Calculated properties

| formula | symmetry | system | functional | theoretical band gap [eV] | lab value |
|---|---|---|---|---|---|
| CsPd$_{2}$Br$_{5}$ | C2/c | - | HSE06 | 1.56 | - |
| Cu$_{2}$Ge$_{2}$Te$_{3}$ | R$\bar{3}$m | - | HSE06 | 0.80 | - |
| Li4MoO5 | I4 | - | r²SCANh | 4.24 | - |
| BaCd2P2 | P-3m1 | - | HSE06 | 1.54 | band gap 1.51 eV (extrapolated with Varshni's formula, for 0 K, by photoluminescence) |
| CaNbN2 | R-3m | - | r²SCAN+rVV10 | 0.00 | - |
| Na$_{2}$Mo$_{5}$O$_{14}$ | Immm | NSP calculation | r2SCAN | 0.00 | - |
| beta-Ga$_{2}$Se$_{3}$ | Cc | - | HSE06 | 1.94 | band gap 2.28 eV (optical absorption edge) |
| BaSrCaWO$_{6}$ | Cm | - | HSE06 | 4.50 | - |